* tetragonal Co$_3$Fe$_2$Mn [P4/mmm], -2.4% biaxial strain in the (110) plane: HISS net magnetic moment 2.4 μB/atom
* Fe2CoPd3 [P2/m]: r2SCAN meta-GGA net magnetic moment 1.6 μB/atom
* tetragonal Au$_2$FeRh [I$\bar{4}$m2], at 4 GPa: HSE06 hybrid DFT net magnetic moment 1.1 μB/atom
* B2 CoTi, +2% biaxial strain in the (110) plane: DFT-LDA net magnetic moment 0.0 μB/atom
* TlErTe2 [R-3m]: PBEsol+SOC (remark: not the ground state) net magnetic moment 0.6 μB/atom
* K3La2TbS6 [C2/m]: SCAN+rVV10 net magnetic moment 0.5 μB/atom
* rhombohedral AuF$_6$Mn [R$\bar{3}$]: r2SCAN meta-GGA net magnetic moment 0.2 μB/atom
* tetragonal Al$_2$Co$_5$Ni [I4/mmm]: PBEsol+SOC net magnetic moment 0.8 μB/atom
* tetragonal MnPrSi [P4/nmm], on the lattice of PrRhSi: HSE06 hybrid DFT net magnetic moment 1.9 μB/atom
* NbNi2Cu [P4/mmm], on the lattice of NbIr2Cu: TPSS net magnetic moment 0.5 μB/atom
* tetragonal Al$_3$Co$_2$Mn [P4/mmm]: r²SCAN+SOC net magnetic moment 0.3 μB/atom
* cubic AlCoMn$_2$ [F$\bar{4}$3m]: HLE17 net magnetic moment 2.1 μB/atom; vs experiment: saturation moment per atom 0.4875 μB (polycrystal, 5 K, SQUID)
* orthorhombic ordered EuMgSi$_{0.5}$Ge$_{0.5}$ [Pmc2$_1$]: DFT (PBEsol) net magnetic moment 2.3 μB/atom
* tetragonal CrCs$_2$F$_5$ [P4/mmm]: HSE06 hybrid DFT net magnetic moment 0.0 μB/atom
* cubic BaFeO$_3$ [Pm$\bar{3}$m], -1.2% biaxial strain in the (111) plane: HISS net magnetic moment 0.8 μB/atom; vs experiment: unstrained BaFeO3 (cubic perovskite, Pm-3m): saturation moment per atom 0.7 μB (powder, in a saturating field, magnetisation)
* 1T-CrTe2 [P-3m1]: BEEF-vdW net magnetic moment 0.8 μB/atom; vs experiment: saturation moment per atom 0.5667 μB
* Cr2MoRh6Pt3 [C2/m]: HSE06 hybrid DFT net magnetic moment 0.4 μB/atom
* trigonal Hf$_2$S$_2$Se$_4$V [P3m1]: DFT-LDA net magnetic moment 0.1 μB/atom
* orthorhombic AgEuMg$_2$ [Cmcm]: HSE06 hybrid DFT net magnetic moment 1.8 μB/atom
* trigonal Te$_2$V [P$\bar{3}$m1]: rVV10+SOC net magnetic moment 0.4 μB/atom
* tetragonal ErFO [P4/nmm]: DFT (PBEsol) net magnetic moment 1.0 μB/atom
* LaMnSi2 [Cmcm]: HSE06 hybrid DFT net magnetic moment 1.0 μB/atom; vs experiment: net moment 0.45 μB/atom (extrapolated to infinite field, at 4.2 K, by magnetic measurements, on a polycrystal)
* RhNi3 [I4/mmm]: AM05 net magnetic moment 0.7 μB/atom
* Sn2MoS2Se4 [P-3m1]: r²SCAN+rVV10 (remark: doubtful: two programs disagree under rVV10) net magnetic moment 0.2 μB/atom
* cubic CdInNiPd [F$\bar{4}$3m], on the lattice of MgPdNiIn: LAK net magnetic moment 0.0 μB/atom
* hexagonal S$_8$V$_3$W [P$\bar{6}$m2]: rVV10 net magnetic moment 0.2 μB/atom
* cubic Fe$_4$PdV [F$\bar{4}$3m], on the lattice of NbFe4Pd: WC (remark: doubtful) net magnetic moment 1.1 μB/atom
* cubic N$_4$NbRu$_3$ [Pm$\bar{3}$m]: GAM (remark: doubtful) net magnetic moment 0.3 μB/atom
* cubic Co$_3$NPt [Pm$\bar{3}$m]: r²SCAN+SOC net magnetic moment 1.1 μB/atom
* MnAg2AuS4 [I-42m], -0.5% biaxial strain in the (001) plane: DFT-LDA net magnetic moment 0.3 μB/atom
* defect chalcopyrite Ga$_2$MnSe$_4$, -2.4% biaxial strain in the (001) plane: B3LYP net magnetic moment 0.7 μB/atom
* trigonal F$_6$GaInMn [P312], -1.5% biaxial strain in the (0001) plane: r2SCAN meta-GGA net magnetic moment 0.6 μB/atom